First-principles data

Formula, Symmetry, System, Method, Remark, Result, observed
Sc2NiGe, P21/m, "(11-2) surface, no spin", r2SCAN meta-GGA, -, vacuum work function 3.83 eV, -
α-CoV2O6, C2/m, -, r²SCAN+rVV10, -, net spin moment 0.00 μB/atom, "saturation moment per atom = 0.5 μB (powder, in a saturating field, 2 K, SQUID-VSM)"
NaLi15Ta16O48, P-1, (001) surface, r2SCAN meta-GGA, -, surface formation energy 0.65 J/m2, -
(100)-oriented MgIn₂Te₄ surface, I4̄, -, r²SCAN+rVV10, -, surface formation energy 0.52 J/m2, -
WB₄, P6₃/mmc, -, r²SCAN+rVV10, "metallic, and in good metals electrons carry most of the heat", charge-carrier thermal conductivity LσT at 300 K calculated with r²SCAN 56.00 W/m·K; mean sound velocity (Debye average) 5.50 km/s; maximum sound velocity over all directions 10.58 km/s; speed of the slowest acoustic mode in its slowest direction 4.41 km/s; characteristic acoustic impedance of the polycrystalline material 75.3 MRayl; minimum lattice thermal conductivity at 300 K (Cahill model) 1.72 W/m·K, -
Y₁₅Pt₁₆AgP₁₆, Fmm2, -, r2SCAN meta-GGA, -, E_form -1.44 eV atom⁻¹, -
ZrTiZn2, P4/mmm, (110) surface, r2SCAN meta-GGA, -, r²SCAN adsorption energy of F -2.64 eV, -
In2AlN3, Imm2, -, r²SCAN+rVV10, -, atomic volume 13.6 Å³/atom, -
Ga₂Al₄O₉, C2/m, -, r2SCAN meta-GGA, -, bulk modulus B 197 GPa, -
BiSb₂Te₃, P3̄m1, -, r²SCAN+rVV10, -, atomic volume 33.4 Å³/atom, -
Zr₃Se, P4₂/n, -, "r²SCAN, at 300 K with vibrations", -, phonon-corrected volume V at 300 K from the r2SCAN meta-GGA 20.80 Å³/atom, -
HfSiO4, I41/amd, -, r²SCAN+rVV10, -, net spin moment 0.00 μB/atom, -
Y₃ScO₆, Ia3̄, -, HSE06 hybrid DFT, -, atomic volume 14.1 Å³/atom, -
(100)-oriented SrLa₂Se₄ surface, I4̄2d, -, the study of adsorption in HSE06 (starting from r²SCAN's structures), -, HSE06 adsorption energy of S 0.04 eV, -
(211)-oriented cubic perovskite SrGeO₃ surface, -, -, r2SCAN meta-GGA, -, ionisation potential from a semi-local functional 6.64 eV; χ (semilocal DFT) 5.69 eV, -
MnSiF6, R-3, -, r²SCAN+U, the magnetic order is undecided, net spin moment 0.00 μB/atom, -